First-principles data

[DFT-LDA] intermetallic CaCuAl [P4/nmm], in the CaPtAl lattice: theoretical band gap Eg = 0.00 eV
[PBEsol+D3(BJ)+U] N3PZn2 [Cmc21]: theoretical band gap Eg = 3.10 eV; vs experiment: band gap = 3.8 eV (powder, 295 K, diffuse reflectance)
[HSE] zinc gallium tin arsenide (ZnGa2SnAs4) [I-42m]: theoretical band gap Eg = 0.92 eV
[HSE] CdGeTeO6 [P312]: theoretical band gap Eg = 3.87 eV
[HSE] cesium potassium gallium iodide (Cs2K2GaI5) [C2]: theoretical band gap Eg = 3.89 eV
[GGA-PBEsol] CuInO3SSr2 [P4/nmm]: theoretical band gap Eg = 0.74 eV; vs experiment: band gap = 2.29 eV (powder, diffuse reflectance)
[r2SCAN+D3(BJ)-ATM] calcium cadmium silicide (CaCdSi) [P4/nmm]: theoretical band gap Eg = 0.00 eV
[HSE06+D3(BJ)] LiS2Sb [Pnma]: theoretical band gap Eg = 2.44 eV
[HSE06+D3(BJ)] Se4Sn2TaTe2 [C2/m], +1% (001) biaxial strain, out-of-plane dimension fixed: theoretical band gap Eg = 0.00 eV
[HISS] Sr3AsBr3 [Pm-3m]: theoretical band gap Eg = 2.55 eV
[r2SCANh] lanthanum yttrium molybdenum nitride (LaYMo2N6) [Pm]: theoretical band gap Eg = 2.22 eV
[HSE] P4SiSnZn2 [I-4]: theoretical band gap Eg = 2.03 eV
[GW (G₀W₀@r2SCAN)] calcium cadmium zinc selenide (CaCd2ZnSe4) [R3m]: theoretical band gap Eg = 1.94 eV
[DD-PBE0] ordered K0.75Na0.25Cl [Cmmm]: theoretical band gap Eg = 8.69 eV
[HSE] titanium orthosilicate [I-4], +2% equibiaxial strain in (001): theoretical band gap Eg = 5.70 eV
[M05] ordered Ga0.5Al0.5N [P-4m2], at a pressure of 7.5 GPa: theoretical band gap Eg = 5.34 eV